First-principles data

At the r2SCAN+D3(BJ) level, Ge_Al in NiAs-type aluminum monophosphide [P63/mmc] (1 in 36) shows an energy of substitution of 1.59 eV.

At the DFT-r2SCAN level, Pt_Cu in Ti5Cu [Cmmm] (1 in 6) shows a lattice parameter along the a axis of 3.999 Å, a b-axis length of 12.11 Å, a cell parameter along the c axis of 4.028 Å, a mean dopant–neighbour distance over the 12 closest atoms of 2.839 Å and a relative change in mean atomic volume of 0.546 %.

At the DFT-PBEsol level, V_Ca× (site 1 of 2) in Ca4HfNb3N8 [R-3m] (32-atom cell, from the pure elements) shows a defect formation enthalpy ΔH_f of 3.03 eV.

At the MACE-MPA-0 (machine-learned potential) level, Ti2TaRh3 [P4/mmm] shows a bulk modulus of 207 GPa.

According to DFT-r2SCAN, V_Y× (next to 3 As and 3 Bi) in Y6As2SbBi3 [P-1] (36-atom cell) has an average nearest-neighbor outward relaxation at the defect site of 0.007 Å and a maximum host-atom displacement of 0.154 Å.

At the r2SCAN+rVV10+SOC level, Cd substituting for Al in Fr2AlSb2 [C2/c] (1 in 6) (remark: doubtful: it includes the strain energy of another functional's geometry) shows an energy of substitution of 0.87 eV.

At the DFT-PBEsol level, ZrTa2Ir2Ga2 [R-3m] shows a bulk modulus of 166 GPa.

At the DFT-PBEsol level, Mg2CdZn2S5 [I-4m2] (remark: without LO-TO splitting) shows a top zone-centre optical mode of 408 cm-1.

According to DFT-HSE06, a (001)-oriented ScGaO3 surface [C2/c] (10.6 Å film) has a calculated minimum direct band gap of 4.838 eV.

At the HISS level, TiCu2Ge [P4/mmm] shows a DOS within ~0.4 eV of E_F of 0.261 states/eV per atom, a shear modulus (VRH average) of 61.28 GPa, a modulus of elasticity (Hill average) of 159.5 GPa, a C11 of 207.2 GPa, a C12 of 156.9 GPa and a C13 of 86.74 GPa.

At the DFT-HSE06 level, a (10-10)-oriented wurtzite lithium bromide surface [P63mc] (3.6 Å film) shows a calculated VBM–CBM gap of 6.37 eV. In experiments on bulk LiBr (Fm-3m), the band gap is 7.6 eV.

According to DFT-HSE06, Sr3Al2O6 [I4/mmm] has a calculated VBM–CBM gap of 3.68 eV. Measurements on Sr3Al2O6 (Pa-3) find a band gap of 6.3 eV.

According to r2SCAN+rVV10, BaMnPtO6 [P312] has an E_f of -1.65 eV/atom.

At the OFR2 level, Co_Ir (site 2 of 3) in La2Ir5B4 [Fmmm] (1 in 15) (remark: doubtful: it includes the strain energy of another functional's geometry) shows an energy of substitution of 0.61 eV.

At the DFT-HSE06 level, a (110)-oriented MgPtPdGe surface [F-43m] (4.4 Å film) shows a work function of 3.93 eV.

According to r2SCAN+rVV10, V_Mg× (next to 6 Mg and 8 Rh) in Mg3TiRh4 [R-3m] (32-atom cell, from the pure elements) (remark: doubtful: it includes the strain energy of another functional's geometry) has a defect formation enthalpy ΔH_f of 3.52 eV.

At the DFT-r2SCAN level, LuSc3CS3 [Amm2] shows an E_f of -1.89 eV/atom.

According to DFT-HSE06, the (101) surface of Zr5RuFe4 [P4/mmm] (9.3 Å film) (remark: doubtful) has a work function of 3.59 eV.

At the DFT-r2SCAN level, YNi4Ga2Al [R-3m] (remark: without LO-TO splitting) shows a top zone-centre optical mode of 408 cm-1.

According to OFR2, D024 ZrPd3 [P63/mmc] has a DOS within ~0.4 eV of E_F of 0.197 states/eV per atom.

At the DFT-HSE06 level, a (111)-oriented vacancy-ordered double perovskite rubidium hexachlorozirconate surface (17.5 Å film) shows an EA of 2.81 eV.

At the HSEsol level, the (110) surface of Rb4KI5 [I4/mmm] (14.5 Å film) shows a calculated VBM–CBM gap of 4.73 eV.

According to PET-MAD-S 1.6 (machine-learned potential), V_Sn× (next to 3 Se) in ordered Sn0.375Ge0.625Se0.625Te0.375 [Pm] (32-atom cell, from the pure elements) (remark: doubtful: it includes the strain energy of another functional's geometry) has a defect formation enthalpy ΔH_f of 1.60 eV.

According to DFT-r2SCAN, a (110)-oriented zinc-blende aluminium arsenide surface [F-43m] (12.1 Å film) has a mean NN distance of 2.437 Å, a distance between the top and bottom atomic planes of the slab of 10.47 Å and a minimum distance between any two atoms of 2.417 Å.

According to DFT-r2SCAN, V_Co× in MnCo2Ga3 [P4/mmm] (24-atom cell) (remark: doubtful) has a DOS within ~0.4 eV of E_F of 0.485 states/eV per atom, an electron spin polarization in an energy window around E_F of -7.24 %, a net spin magnetic moment per cell of 10.52 μ_B and a largest local spin magnetic moment μ_spin of 3.388 μ_B.

At the r2SCAN+D3(BJ) level, Al_Si in A15 W3Si (1 in 8) shows an energy of substitution of -0.14 eV.

At the DFT-PBEsol level, Ag2Ga2TeSe3 [Fmm2] shows an excess enthalpy over a mechanical mixture of P-4m2 AgGaTe2 and P-4m2 AgGaSe2 of 7.556 meV/atom.

At the MACE-MPA-0 (machine-learned potential) level, Hf4AlC2Se [P-6m2] shows an average volume per atom of 16.4 Å3/atom.

At the DFT-PBEsol level, M-gadolinium orthotantalate shows an average volume per atom of 12.4 Å3/atom. When GdTaO4 (P2/c) is measured, the volume is 12.61 Å³/atom (diffraction).

At the DFT-r2SCAN level, the (11-20) facet of diindium selenide (In2Se) [P-3m1] (8.1 Å film) shows a surface energy of 0.24 J m⁻².

According to r2SCAN+D3(BJ)-ATM, barium zinc diphosphate (BaZnP2O7) [P-1] has a calculated widest gap in the density of states around E_F of 5.200 eV and a calculated energy gap between occupied and unoccupied states of 5.200 eV.

At the MACE-MPA-0 (machine-learned potential) level, ScMoB2 [Amm2] shows an average volume per atom of 11.6 Å3/atom.